Calculated properties

- Hf3Zr2C5 in R-3m: r²SCAN theoretical electronic band gap 0.00 eV
- Ni2AgSn in Fm-3m: optB88-vdW theoretical electronic band gap 0.00 eV
- In4SeS3 in P3m1: PBE+D3(BJ) theoretical electronic band gap 0.65 eV
- GaAl3N4 in P3m1: GW (G0W0@PBEsol) theoretical electronic band gap 4.84 eV [expt.: Al0.75Ga0.25N (alloy, wurtzite, P63mc): band gap = 5.25 eV (film, 300 K, deep-UV photoluminescence)]
- α-SnO in P4/nmm, (001) biaxial strain, ε_∥ = +1.5%, ε_⊥ = 0: PBE+D3(BJ) theoretical electronic band gap 0.25 eV [expt.: unstrained SnO (P4/nmm): band gap = 0.7 eV (indirect, approximate)]
- Be12Pt in I4/mmm, +2.25% strain along [001], no Poisson relaxation: AM05 theoretical electronic band gap 0.00 eV
- SnZnSSe in P-6m2: HSEsol theoretical electronic band gap 1.39 eV
- CdS in P63mc: PBE theoretical electronic band gap 1.05 eV [expt.: CdS (wurtzite, zincblende): band gap = 2.42 eV (300 K, direct)]